Computed values

B1 potassium iodide | PBE | volume: 45.8 A^3/atom [measured: volume 43.78 Å³/atom (diffraction)]